Task: estimate the DFT-r2SCAN result for MnNbH$_7$ (space group No. 15).
Answer: density 2.91 g/cm³, energy above competing phases 90 meV/atom and cohesive energy 2.90 eV/atom

Q: What does DFT-r2SCAN give for Os$_5$WB$_2$ (space group No. 187)?
A: The formation energy is -0.1 eV/atom.

Q: What does DFT-r2SCAN give for boron monoselenide (BSe) (space group No. 166)?
A: The bulk modulus is 38 GPa.

Q: What does DFT-HSE06 give for RhAlLa$_2$O$_6$ (space group No. 14)?
A: The calculated band gap is 3.5 eV.

Task: estimate the r2SCAN+rVV10 result for TlEuCl3 (space group R-3c).
Answer: density 4.88 g/cm³, energy above competing phases 71 meV/atom and cohesive energy 3.85 eV/atom

Measurements on BiI3 (R-3) find a volume of 42.23 Å³/atom (diffraction).
Task: estimate the r2SCAN+rVV10 result for bismuth triiodide (BiI$_3$) (space group No. 162).
Answer: volume 43 Å³/atom

Q: What does DFT-r2SCAN give for Al$_8$La$_3$Sr (space group No. 115)?
A: The formation energy is -0.5 eV/atom.

Q: What does DFT-PBE give for CuPt$_2$Mg (space group No. 225)?
A: The centre of the filled Cu d states is -2.07 eV.

Q: What does DFT-r2SCAN give for NbO$_2$I (space group No. 62)?
A: The density is 4.78 g/cm³, the energy above competing phases is 36 meV/atom and the cohesive energy is 5.51 eV/atom.

Q: What does r2SCAN+U+rVV10 give for manganese monochloride (MnCl) (space group No. 164)?
A: The density is 3.46 g/cm³.

Q: What does DFT-r2SCAN give for Be$_2$Pt$_6$GdRb (space group No. 191)?
A: The bulk modulus is 54 GPa.

Task: estimate the r2SCAN+rVV10 result for LiSbSe$_2$ (space group No. 15).
Answer: density 5.05 g/cm³, energy above competing phases -3 meV/atom, cohesive energy 3.17 eV/atom and states at Fermi level 0.02 per eV per atom

Q: What does r2SCAN+rVV10 give for PbNa$_2$Cl$_4$ (space group No. 123)?
A: The density is 3.55 g/cm³, the energy above competing phases is 109 meV/atom and the cohesive energy is 3.26 eV/atom.

Q: What does r2SCAN+U give for LiV2O4 (space group Fd-3m)?
A: The largest atomic moment is 1.20 μB, the magnetisation is 0.50 T, the size of the spin polarisation at Fermi level is 100 % and the lead of parallel spins over the best other order is 10 meV per magnetic atom.

Q: What does DFT-r2SCAN give for InAuHf (space group No. 216)?
A: The density is 12.25 g/cm³, the energy above competing phases is -77 meV/atom and the cohesive energy is 4.58 eV/atom.

Task: estimate the DFT-r2SCAN result for TiFeN$_2$ (space group No. 166).
Answer: formation energy -1.0 eV/atom